When tetragonal Ta4Nb3V (P4/mmm) is calculated with r2SCAN-L, the density of states within about 0.4 eV of the Fermi level is 1.445 states/eV per atom.
When O substituting for N in BaCo2N2 (I4/mcm) (1 in 12) is calculated with SOGGA11, the density of states within about 0.4 eV of the Fermi level is 0.366 states/eV per atom.
We ran DFT (PBEsol) on a Dy dopant on a Lu site (Dy_{Lu}) in scheelite-type lutetium vanadate (12.5% Dy substitution) and found that its calculated widest gap near the Fermi level is 1.454 eV and its calculated gap between filled and empty levels is 0.000 eV. When undoped LuVO4 (I41/amd) is measured, the band gap is 3.79 eV (normal-incidence reflectance maximum).
When the (100) surface of Ga2Al3P5 (C2) (8.6 Å film) is calculated with DFT (PBEsol), the surface energy is 1.49 J/m².
When tetragonal ordered Hf0.8Zr0.2C(110) (I4/mmm) (t_film = 4.6 Å) is calculated with HSE06 hybrid DFT, the calculated band gap is 0.00 eV.
When an Au dopant on a Ti site (Au_{Ti}) (15-fold site) in hexagonal pentatitanium trisilicide (on 1 of 20 sublattice sites) is calculated with r2SCAN meta-GGA, the substitution energy is 1.49 eV.
When a sheet of ε-InSe (P-6m2) (2 layers) is calculated with HSE06@PBE, the calculated smallest direct gap is 1.736 eV. In the lab, InSe (P-6m2) shows an optical gap of 1.9 eV (film, 2 layers, 300 K, photoluminescence).
When a neutral Zn vacancy (site 5 of 5) in CdZn5SSe5 (Cm) (36-atom cell) is calculated with r2SCAN+D3(BJ)-ATM (remark: doubtful: the moment doesn't fit the electron count, so bands are partly filled on this k-mesh), the net spin moment of the cell is 1 μB and the largest spin moment on one atom is 0.171 μB.
We ran WC on monoclinic Sr2Bi2O2Te3(010) (C2/m) (t_film = 6.4 Å) and found that its work function is 3.99 eV.
We ran HSE06 hybrid DFT on Hf2Pt12AlGa (I4/mmm) and found that its density of states within about 0.4 eV of the Fermi level is 0.395 states/eV per atom, its highest zone-centre vibration of the computed cell is 220.6 cm⁻¹ and its energy of mixing from HfPt6Ga and HfPt6Al in the P4/mmm structure is 0.610 meV/atom.
We ran DFT-LDA on the (010) facet of monoclinic cadmium metastannate (CdSnO3) (P2_1/m) (t_film = 11.4 Å) and found that its ionization energy is 6.12 eV.
When a Pb dopant on a Sb site (Pb_{Sb}) in tetradymite-type Sb2SeTe2 (on 1 of 14 sublattice sites) is calculated with r2SCAN+D3(BJ), the substitution energy is -0.37 eV.